DFT results

According to PBEsol+SOC, CuSbSe₂ (R-3m) has a V/N of 20.5 Å³ per atom.
According to r²SCAN, FeO₆SnV (P4₂nm) has a net spin moment of 0.00 Bohr magnetons per atom.
At the GGA-PBE level, CoF₄Na (Cmmm) (biaxially strained by -1.5% in the (001) plane) shows a calculated Eg of 0.76 eV.
At the GGA-PBE level, PSn₂ (I4₁/amd) (biaxially strained by +1.5% in the (001) plane) shows a V/N of 25.1 Å³ per atom.
According to revPBE+D3(BJ), Al₃As₂P (P3m1) has a polycrystalline transverse sound velocity of 3.648 km/s and an elastic Debye temperature θD of 435.3 K.
According to PBEsol+U, HfZr2TiO8 (P-4m2) (remark: doubtful) has a hole effective mass (harmonic mean over directions) of 1.181 m_e.
At the PET-OMat-S (machine-learned potential) level, Co₁₀NiPt₅ (Pm) shows a ΔHf of -0.06 eV/atom.
According to r²SCAN, TaSi4C5 (P3m1) (+0.75% biaxial strain in the (0001) plane) has an electronic density of states near the Fermi level (within about 0.2 eV) of 0.246 states/eV per atom, a total energy per atom referenced to zero strain of 2.009 meV atom⁻¹ and a direction-averaged in-plane stress σip (positive for tension) of 3.970 GPa.
According to r²SCAN, CN₂Nb₃ (C2/m) (uniaxial strain ε = +3.6% along [001]) has a V/N of 11.1 Å³ per atom.
Measurements on InP (F-43m) find a volume of 25.41 Å³/atom (diffraction). At the SevenNet-l3i5 (machine-learned potential) level, WZ InP shows a V/N of 26.5 Å³ per atom.
At the GGA-PBEsol level, HgMgS₃Zn (P3m1) (biaxially strained by -0.8% in the (0001) plane) shows a frequency of the lowest Γ-point optical mode (negative values denote imaginary frequencies) of 30.52 cm⁻¹.
Measurements on AlN (F-43m) find a static permittivity of 8.07 (film, from the ellipsometric dielectric function). According to LDA, AlN (F-43m) has a static εr of 8.3.
At the PET-OMat-S (machine-learned potential) level, PbSe₆Sn₂Sr (P4/mmm) shows a ΔHf of -0.39 eV/atom.
At the GGA-PBE level, Ta2NbMn8Al (P3m1) shows a V/N of 12.9 Å³ per atom.
At the PBE+D3(BJ) level, CdZnCl2Br2 (Cm) (+1% biaxial strain in the (100) plane) shows a V/N of 25.5 Å³ per atom.
According to LDA, CuPt-ordered InGaP2 (R3m) has an elastic Debye temperature θD of 353.4 K.
At the AM05 level, CoRu₃Si₁₀Ti (R3m) (same cell size and shape as TiCoNi₃Si₁₀) shows an electronic density of states near the Fermi level (within about 0.4 eV) of 0.451 states/eV per atom.
At the GGA-PBEsol level, ordered In₀.₅Ga₀.₅As (P3m1) shows a theoretical density of 5.465 g cm⁻³, an average nearest-neighbor distance of 2.502 Å, a cell parameter a of 4.140 Å, a unit cell dimension c of 6.845 Å and an average As-site bond length (4 nearest neighbors) of 2.547 Å.
At the HSE06@PBE level, ordered AlSe₀.₆₂₅S₀.₃₇₅ (Cm) shows a calculated direct gap Eg,dir of 2.149 eV.
In experiments on AgI (iodargyrite, P63mc), the density is 5.69 g/cm³. At the GGA-PBE level, AgI (Fm-3m) shows a theoretical density of 6.687 g cm⁻³, an average nearest-neighbor distance of 3.078 Å, a cell parameter a of 6.155 Å and an average I-site bond length (6 nearest neighbors) of 3.078 Å.
At the HSE06@PBE level, ordered Hf₀.₅Zr₀.₅O₂ (Pc) (biaxially strained by +0.75% in the (010) plane) shows a calculated direct gap Eg,dir of 6.146 eV.
According to GGA-PBE, AgGeLiS₃ (P2₁) (biaxially strained by -1% in the (001) plane) has a total energy per atom referenced to zero strain of 0.855 meV atom⁻¹ and a direction-averaged in-plane stress σip (positive for tension) of -0.627 GPa.
According to AM05, Al₂FeLaO₆ (Fm-3m) (remark: not the ground state; doubtful: it includes the strain energy of another functional's geometry) has a ΔHf of -2.42 eV/atom.
At the RPBE level, Ag₃Br₂H (P-3m1) (remark: without LO-TO splitting) shows a highest phonon wavenumber at q = 0 (without LO–TO splitting) of 467 cm⁻¹.
According to SCAN, Al₂Ga₂N₅Sc (R3m) (2.5 GPa) has a conduction-band effective mass of 0.25 m_e.
According to PBEsol+SOC, MoPt₂Ta (Pmm2) (same cell size and shape as WMoPt₂) has an electronic density of states near the Fermi level (within about 0.2 eV) of 0.465 states/eV per atom and an average band velocity magnitude at EF of 5.040 10⁵ m/s.
According to GGA-PBEsol, ordered W₀.₅Mo₀.₅O₃ (Cmcm) (biaxially strained by -1.5% in the (001) plane) has a calculated Eg of 0.33 eV.
At the AM05 level, NaNbS₂ (P6₃/mmc) shows a calculated Eg of 0.61 eV.
At the PET-OMAD-S+D3(BJ) (machine-learned potential) level, a sheet of PdPtSe2S2 (+2.25% uniaxial strain along a shortest lattice vector) (remark: without LO-TO splitting) shows a highest phonon wavenumber at q = 0 (without LO–TO splitting) of 424 cm⁻¹.
At the PBE+D3(BJ) level, ordered InSe₀.₅S₀.₅ (P-3m1) shows a conduction-band effective mass of 0.10 m_e.
According to PBE+U, Mn₆O₁₃Rb₂ (C2/m) has a cell parameter a of 15.71 Å, a lattice parameter b of 3.911 Å, a unit cell dimension c of 8.876 Å and a conventional-cell β of 100.4 deg.
According to GGA-PBE, ordered Ge₁.₅Si₁.₅N₄ (P-6) (biaxially strained by +1% in the (0001) plane) has a cell parameter a of 7.965 Å, a unit cell dimension c of 3.003 Å, a theoretical density of 4.169 g cm⁻³, an average nearest-neighbor distance of 1.784 Å, a minimum first-shell distance around N of 1.754 Å and a longest N bond length in the first coordination shell of 1.883 Å.